{"compound": "rhombohedral aluminium carbide", "space_group": "R-3m", "system": "-4.5% [1-100] uniaxial strain", "method": "PBEsol on HSE06 bands+SOC", "μn (directional avg., T = 300 K) [cm² V⁻¹ s⁻¹]": 209.7, "electron mobility along the stress direction at 300 K [cm² V⁻¹ s⁻¹]": 121.1, "mean transverse electron mobility (⊥ to the loading axis, 300 K) [cm² V⁻¹ s⁻¹]": 254.0, "isotropically averaged hole mobility (T = 300 K) [cm² V⁻¹ s⁻¹]": 84.28, "hole mobility parallel to the applied stress at 300 K [cm² V⁻¹ s⁻¹]": 185.3, "μp (⊥ stress, avg., 300 K) [cm² V⁻¹ s⁻¹]": 33.78}
{"compound": "CN", "space_group": "Pnnm", "system": "+0.5% uniaxial strain along [010]", "method": "B3LYP", "remark": "without LO-TO splitting", "highest optical phonon frequency at Γ [1/cm]": 1358, "measured": "unstrained CN (Pbca): highest zone-centre phonon = 2340 cm⁻¹ (20 K, Raman spectroscopy)"}
{"compound": "ordered Ba2Sb0.5As0.5", "space_group": "Cmcm", "method": "r²SCAN+SOC", "volume per atom [Å3/atom]": 41.1}
{"compound": "BaCa2Sb2", "space_group": "P-3m1", "method": "PET-MAD-S 1.6+D3(BJ) (machine-learned potential)", "volume per atom [Å3/atom]": 38.2}
{"compound": "Zn2SnTe2Se2", "space_group": "P2", "method": "PET-MAD-S 1.6 (machine-learned potential)", "vt (polycrystal) [km/s]": 1.973, "Debye temperature from elastic constants [K]": 212.7}
{"compound": "cadmium germanium diarsenide", "space_group": "C2", "method": "vdW-DF-cx", "electronic DOS in a window of about ±0.4 eV centered on the Fermi energy [states/eV per atom]": 0.238}
{"compound": "2H-CrS2", "space_group": "P63/mmc", "system": "+3.6% shear strain between [11-20] and [0001]", "method": "PET-MAD-S 1.6+D3(BJ) (machine-learned potential)", "strain-induced change in total energy [meV/atom]": 0.834, "shear stress σs [GPa]": 0.404}
{"compound": "HfPtRhIn", "space_group": "F-43m", "method": "DFT (PBEsol)", "theoretical band gap [eV]": 0.00}